| crystal | space group | system | theory | remark | highest-frequency Γ mode without LO–TO splitting [cm^-1] | experiment |
|---|---|---|---|---|---|---|
| In2O3 | C2/m, no. 12 | - | r²SCAN | without LO-TO splitting | 647 | In2O3 (cubic bixbyite, Ia-3): highest zone-centre phonon = 636.2 cm⁻¹ (single crystal, 10 K, Raman spectroscopy) |
| SrCu2SiS4 | I-42m, no. 121 | +1.2% biaxial strain in the (001) plane | r²SCAN+D3(BJ)-ATM | without LO-TO splitting | 523 | - |
| Sc3PtO | Pm-3m, no. 221 | - | GGA-PBEsol | without LO-TO splitting | 506 | - |
| NaBiSTe | R3m, no. 160 | - | PET-OMAD-S (machine-learned potential) | without LO-TO splitting | 200 | - |